First-principles data

Crystal; Symmetry; Case; measured; Method; Remark; Highest-frequency Γ mode without LO–TO splitting [cm-1]
Ge2HfO8Zr; C2/m, no. 12; -; -; SevenNet-0 (machine-learned potential); without LO-TO splitting; 721
rock-salt CsCl; Fm-3m; -; CsCl (Pm-3m): highest zone-centre phonon = 101 cm⁻¹ (film, far-infrared transmission); PBE+D3(BJ); without LO-TO splitting; 99
intermetallic Ag2CuSn; Fm-3m, no. 225; -; -; PET-OMat-S (machine-learned potential); without LO-TO splitting; 134
rhombohedral BaO3Ti; -; +2% uniaxial strain along [0001], other dimensions held; unstrained BaO3Ti (R3m): highest zone-centre phonon = 522 cm⁻¹ (single crystal, Raman scattering); DFT (PBE); without LO-TO splitting; 564
ScGa3N4; Pm-3m; +0.5% biaxial strain in the (110) plane; -; GFN1-xTB (tight binding); without LO-TO splitting; 411
rutile GeO2; -; -0.5% biaxial strain in the (001) plane; unstrained GeO2 (rutile, P42/mnm): highest zone-centre phonon = 870 cm⁻¹ (single crystal, nonpolarized backscattering Raman); DFT (PBEsol); without LO-TO splitting; 826
Ge3Si3Sn2; P3m1, no. 156; at 8 GPa; -; DFT (PBEsol); without LO-TO splitting; 449
ScTlS2; P63/mmc; +2% biaxial strain in the (10-10) plane; -; DFT (PBEsol); without LO-TO splitting; 357
M'-YTaO4; P2/c; -; highest zone-centre phonon = 818 cm⁻¹ (M' (modified monoclinic), powder, Raman-active modes only, Raman spectroscopy); DFT (PBE); without LO-TO splitting; 788
HfSiSe; P4/nmm; -; -; PET-OMat-S (machine-learned potential); without LO-TO splitting; 329
cubic AlLaO3; Pm-3m, no. 221; +4.5% biaxial strain in the (111) plane; -; DFT (PBE); without LO-TO splitting; 579
CuLaOS; P4/nmm, no. 129; +3% uniaxial strain along [110]; -; DFT (PBEsol); without LO-TO splitting; 471